Calculated properties

lithium thiogallate (LiGaS2) (space group R3m)
functional: DFT (PBEsol)
volume: 19.6 Å³/atom
observed: LiGaS2 (Pna21): volume 20.01 Å³/atom (diffraction)

Y2Al5GaN8 (space group P4/mmm), on the lattice of Y2Sc5GaN8
functional: DFT (PBEsol)
mean electron effective mass: 0.12 m_e

AlBiO4 (space group I-4)
functional: DFT (PBE)
remark: doubtful: it includes the strain energy of another functional's geometry
energy relative to the P3221 structure: 12.15 meV/atom

RuSi2 (space group Fm-3m)
functional: DFT (PBE)
lowest optical phonon at the zone centre (negative if imaginary): 246.2 cm⁻¹